DFT results

[DFT (PBEsol)] MgHg2STe2 (Imm2, No. 44): volume = 30.5 Å³/atom
[DFT (PBE)] Rh3Mn3DyAs4 (Amm2, No. 38): volume = 15.6 Å³/atom
[DFT (PBEsol)] Zn2SSe (P3m1, No. 156): volume = 20.8 Å³/atom
[DFT-LDA] In4PAs3 (P-4m2, No. 115): volume = 27.1 Å³/atom
[DFT (PBE)] Ru3Mo (P3m1, No. 156), uniaxial strain ε = +2% along [0001]: volume = 14.4 Å³/atom
[DFT-LDA] AgCo (P6_3/mmc, No. 194): volume = 13.2 Å³/atom
[PBE+U+D3(BJ)] AlInCu2O4 (P-3m1, No. 164): volume = 12.0 Å³/atom
[r2SCAN meta-GGA] GeSiO4 (Imm2, No. 44): volume = 18.8 Å³/atom
[DFT (PBE)] Ni3IrGe2Si2 (Pm, No. 6), (001)-plane biaxial strain: +3%: volume = 14.0 Å³/atom
[PET-MAD-S 1.6+D3(BJ) (machine-learned potential)] wurtzite HgTe (P6_3mc, No. 186): volume = 34.9 Å³/atom; vs experiment: HgTe (F-43m): volume 33.85 Å³/atom (diffraction)
[DFT (PBEsol)] In2AlGaAs4 (Pm), +0.5% uniaxial strain along [100]: volume = 25.3 Å³/atom
[r2SCAN meta-GGA] CoSc3C4 (Immm, No. 71), uniaxial strain ε = -1% along [100]: volume = 11.0 Å³/atom; vs experiment: unstrained CoSc3C4 (Immm): volume 11.11 Å³/atom (293 K, diffraction)
[PET-OMat-S (machine-learned potential)] NbZrHf2O8 (Amm2, No. 38): volume = 11.2 Å³/atom
[DFT (PBE)] WTeMoO9 (P2/m, No. 10): volume = 15.5 Å³/atom
[DFT (PBEsol)] cubic ZnSe: volume = 22.4 Å³/atom; vs experiment: volume 22.55 Å³/atom (diffraction)
[PET-OMAD-S (machine-learned potential)] Nb2Ta2HfN5 (I4/mmm, No. 139): volume = 10.7 Å³/atom
[DFT-LDA] GeSc3SbS7 (P3m1, No. 156): volume = 20.2 Å³/atom
[DFT (PBEsol)] Nb2VTaO10 (Cm, No. 8), under 10 GPa: volume = 11.5 Å³/atom
[PET-OMat-S (machine-learned potential)] CoGe (Pm-3m): volume = 12.5 Å³/atom
[DFT (PBEsol)] Ni4SiGe3 (Pm, No. 6), (100)-plane biaxial strain: +1%: volume = 12.9 Å³/atom
[DFT (PBEsol)] SnZrHf2O8 (C2/m, No. 12): volume = 10.7 Å³/atom
[DFT-LDA] TiVGe4 (F222), -2.4% biaxial strain in the (001) plane: volume = 14.0 Å³/atom
[DFT (PBEsol)] NbCrSi (P-62m), -0.8% uniaxial strain along [11-20]: volume = 13.6 Å³/atom
[PBE+D3(BJ)] PbSiP2 (P3m1, No. 156), (0001)-plane biaxial strain: -1%: volume = 24.9 Å³/atom
[MACE-MPA-0 (machine-learned potential)] Co2BaSbAsO8 (R3, No. 146): volume = 14.9 Å³/atom
[PET-OMat-S (machine-learned potential)] Ir3Ge7-type Mo3Sb7, under 4 GPa: volume = 21.7 Å³/atom
[DFT (PBE)] ErCo4B4 (P42/nmc): volume = 9.6 Å³/atom
[PET-OMAD-S (machine-learned potential)] Ga2NP (P3m1, No. 156): volume = 15.5 Å³/atom
[PET-OMAD-S (machine-learned potential)] hcp Hf (P6_3/mmc, No. 194), (10-10)-plane biaxial strain: +1.5%: volume = 22.0 Å³/atom; vs experiment: unstrained Hf (P63/mmc): volume 22.35 Å³/atom (diffraction)
[DFT (PBEsol)] TaLaBa2O6 (Pmm2, No. 25): volume = 17.7 Å³/atom
[PET-OMat-S (machine-learned potential)] In2AsSb (P3m1, No. 156), uniaxial strain ε = -1.5% along [0001]: volume = 32.8 Å³/atom
[DFT (PBE)] Al4NiTb (Cmcm, No. 63): volume = 17.3 Å³/atom